First-principles data

rhombohedral TaTiW₅Mo (R3m, #160)
functional: r²SCAN
D_calc: 16.03 g/cm3
⟨dNN⟩: 2.724 Å
length of lattice vector a: 4.504 Å
unit-cell edge length c: 22.00 Å
⟨dNN⟩ (Ti site, 8-fold coordination): 2.767 Å

cubic Cs₂TlBiBr₆ (Fm3̄m, #225), under biaxial strain of -2.25% in the (001) plane
functional: PBE
D_calc: 4.521 g/cm3
⟨dNN⟩: 3.143 Å
shortest bond length from Bi to its first coordination sphere: 2.844 Å
distance from Bi to its farthest first-shell neighbor: 2.887 Å
out-of-plane strain normal to (001): 0.669 %

ilmenite-type LiTaO₃ (R3̄, #148)
functional: PBE
D_calc: 6.780 g/cm3
⟨dNN⟩: 1.973 Å
length of lattice vector a: 5.258 Å
unit-cell edge length c: 14.48 Å
minimum distance from Ta to any other atom: 1.926 Å
experiment: LiTaO3 (3m, R3c): density 7.45 g/cm³ (single crystal)

YAl2GaN4 (I4/mmm)
functional: PBEsol
D_calc: 5.307 g/cm3
⟨dNN⟩: 2.033 Å
length of lattice vector a: 4.505 Å
unit-cell edge length c: 8.283 Å
⟨dNN⟩ (Al site, 6-fold coordination): 2.195 Å

In2SbAs (P-4m2)
functional: PBEsol
remark: doubtful
D_calc: 5.639 g/cm3

rhombohedral HfSi₅C₆ (R3, #146)
functional: PBE
D_calc: 4.794 g/cm3
⟨dNN⟩: 1.910 Å
length of lattice vector a: 5.558 Å
unit-cell edge length c: 15.18 Å
⟨dNN⟩ (Hf site, 4-fold coordination): 2.156 Å

HfTaSi (Ima2)
functional: PBEsol
D_calc: 12.73 g/cm3
⟨dNN⟩: 2.638 Å
length of lattice vector a: 5.106 Å
cell length b: 6.302 Å
unit-cell edge length c: 6.284 Å
⟨dNN⟩ (Ta site, 4-fold coordination): 2.678 Å

monoclinic InGaTe₃ (C2/m, #12)
functional: r²SCAN
D_calc: 5.901 g/cm3
⟨dNN⟩: 2.781 Å
length of lattice vector a: 18.35 Å
cell length b: 4.302 Å
unit-cell edge length c: 8.318 Å
lattice parameter β (conventional cell): 103.5 deg

cubic NdMnO₃ (Pm3̄m, #221)
functional: PBEsol
remark: not the ground state
D_calc: 7.553 g/cm3
⟨dNN⟩: 2.051 Å
length of lattice vector a: 3.788 Å
⟨dNN⟩ (Mn site, 6-fold coordination): 1.894 Å

tetragonal Zr₂PbSiO₈ (I4̄, #82)
functional: PBE
D_calc: 6.669 g/cm3
⟨dNN⟩: 1.911 Å
length of lattice vector a: 5.033 Å
unit-cell edge length c: 10.73 Å
⟨dNN⟩ (Pb site, 4-fold coordination): 2.101 Å

C15 ZrV₂ (Fd3̄m, #227), under biaxial strain of -1.2% in the (001) plane
functional: r²SCAN
D_calc: 6.484 g/cm3
⟨dNN⟩: 2.714 Å
shortest bond length from Zr to its first coordination sphere: 3.016 Å
distance from Zr to its farthest first-shell neighbor: 3.180 Å
out-of-plane strain normal to (001): 2.632 %
experiment: unstrained ZrV2 (Fd-3m): density 6.4 g/cm³

orthorhombic FeNi₂Sn₃ (Cmmm, #65)
functional: PBEsol
D_calc: 8.776 g/cm3
⟨dNN⟩: 2.563 Å
length of lattice vector a: 5.100 Å
cell length b: 9.282 Å
unit-cell edge length c: 4.233 Å
⟨dNN⟩ (Ni site, 10-fold coordination): 2.611 Å

monoclinic ZrNbSi₂ (Pm, #6)
functional: PBEsol
D_calc: 6.171 g/cm3
⟨dNN⟩: 2.536 Å
length of lattice vector a: 5.153 Å
cell length b: 3.740 Å
unit-cell edge length c: 13.42 Å
lattice parameter β (conventional cell): 90.70 deg

trigonal Ga₂AlAs₃ (P3m1, #156)
functional: LDA
D_calc: 4.870 g/cm3
⟨dNN⟩: 2.432 Å
length of lattice vector a: 3.977 Å
unit-cell edge length c: 9.738 Å
⟨dNN⟩ (As site, 4-fold coordination): 2.435 Å

tetragonal Hg₂Ge (I4₁/amd, #141)
functional: PBEsol
D_calc: 11.63 g/cm3
⟨dNN⟩: 3.028 Å
length of lattice vector a: 5.723 Å
unit-cell edge length c: 8.264 Å
⟨dNN⟩ (Hg site, 6-fold coordination): 2.882 Å

rock-salt BaSe (Fm3̄m, #225)
functional: PBEsol
D_calc: 5.113 g/cm3
⟨dNN⟩: 3.275 Å
length of lattice vector a: 6.550 Å
⟨dNN⟩ (Ba site, 6-fold coordination): 3.275 Å
experiment: density 5.02 g/cm³ (cubic, 298 K), a = 6.6 Å

rhombohedral ordered Mg₀.₅Cd₀.₅CuO₂ (R3m, #160)
functional: PBEsol
D_calc: 5.483 g/cm3
⟨dNN⟩: 1.979 Å
length of lattice vector a: 3.260 Å
unit-cell edge length c: 32.36 Å
⟨dNN⟩ (Cu site, 4-fold coordination): 1.954 Å

trigonal HfTe₂ (P3̄m1, #164)
functional: PBE+D3(BJ)
D_calc: 8.423 g/cm3
⟨dNN⟩: 2.870 Å
length of lattice vector a: 3.882 Å
unit-cell edge length c: 6.550 Å
⟨dNN⟩ (Hf site, 6-fold coordination): 2.870 Å
experiment: a = 3.95, c = 6.66 Å (hexagonal)

orthorhombic ZnMn₅Ir₂ (Amm2, #38)
functional: PBE
remark: doubtful
D_calc: 11.74 g/cm3
⟨dNN⟩: 2.578 Å
length of lattice vector a: 4.247 Å
cell length b: 5.224 Å
unit-cell edge length c: 9.239 Å
⟨dNN⟩ (Zn site, 12-fold coordination): 2.635 Å

monoclinic ordered In₀.₅Ga₀.₅Sb₀.₅As₀.₅ (Cm, #8)
functional: r²SCAN
D_calc: 5.501 g/cm3
⟨dNN⟩: 2.577 Å
length of lattice vector a: 14.40 Å
cell length b: 4.321 Å
unit-cell edge length c: 12.29 Å
lattice parameter β (conventional cell): 115.4 deg

orthorhombic CoPtPdRu (Pmmm, #47)
functional: PBE
D_calc: 13.58 g/cm3
⟨dNN⟩: 2.689 Å
length of lattice vector a: 3.796 Å
cell length b: 3.808 Å
unit-cell edge length c: 3.904 Å
⟨dNN⟩ (Ru site, 12-fold coordination): 2.713 Å

trigonal CSi₂ (P3m1, #156)
functional: PBE
D_calc: 2.921 g/cm3
⟨dNN⟩: 1.970 Å
length of lattice vector a: 3.225 Å
unit-cell edge length c: 8.606 Å
⟨dNN⟩ (C site, 4-fold coordination): 1.940 Å

monoclinic InScSi₂O₇ (C2, #5)
functional: PBE
D_calc: 4.089 g/cm3
⟨dNN⟩: 1.728 Å
length of lattice vector a: 6.646 Å
cell length b: 8.661 Å
unit-cell edge length c: 4.749 Å
lattice parameter β (conventional cell): 103.0 deg

TiTaC2 (P63mc)
functional: PBEsol
D_calc: 8.736 g/cm3
⟨dNN⟩: 2.074 Å
length of lattice vector a: 3.609 Å
unit-cell edge length c: 8.523 Å
⟨dNN⟩ (Ta site, 4-fold coordination): 2.111 Å

cubic Cs₂TlScBr₆ (Fm3̄m, #225)
functional: PBE
D_calc: 4.068 g/cm3
⟨dNN⟩: 3.020 Å
length of lattice vector a: 11.75 Å
⟨dNN⟩ (Sc site, 6-fold coordination): 2.666 Å

rhombohedral ordered Sc₀.₅Al₀.₅N (R3̄m, #166)
functional: PBEsol
D_calc: 4.252 g/cm3
⟨dNN⟩: 2.111 Å
length of lattice vector a: 3.033 Å
unit-cell edge length c: 14.70 Å
⟨dNN⟩ (Sc site, 6-fold coordination): 2.193 Å

hexagonal TaWCN (P6̄, #174)
functional: r²SCAN
D_calc: 14.29 g/cm3
⟨dNN⟩: 2.072 Å
length of lattice vector a: 5.227 Å
unit-cell edge length c: 5.757 Å
average W-site bond length (first coordination sphere): 2.116 Å

BaSrTi2O6 (P4/mmm)
functional: PBEsol
D_calc: 5.654 g/cm3
⟨dNN⟩: 2.121 Å
length of lattice vector a: 3.941 Å
unit-cell edge length c: 7.878 Å
⟨dNN⟩ (Sr site, 12-fold coordination): 2.755 Å

trigonal SnNb₃C₂Ge₂ (P3m1, #156)
functional: PBE
D_calc: 6.562 g/cm3
⟨dNN⟩: 2.276 Å
length of lattice vector a: 3.305 Å
unit-cell edge length c: 15.16 Å
average Nb-site bond length (first coordination sphere): 2.468 Å

cubic Ge₂Si (Fm3̄m, #225)
functional: PBE
D_calc: 4.787 g/cm3
⟨dNN⟩: 2.693 Å
length of lattice vector a: 6.219 Å
⟨dNN⟩ (Ge site, 4-fold coordination): 2.693 Å

BaCaHf2O6 (P4/mmm)
functional: PBEsol
D_calc: 7.552 g/cm3
length of lattice vector a: 4.108 Å

xenotime-type LuPO₄
functional: PBEsol
D_calc: 6.679 g/cm3
⟨dNN⟩: 1.660 Å
length of lattice vector a: 6.743 Å
unit-cell edge length c: 5.904 Å
⟨dNN⟩ (P site, 4-fold coordination): 1.547 Å
experiment: density 6.5 g/cm³ (single crystal, Ce-activated), a = 6.792, c = 5.954 Å (zircon)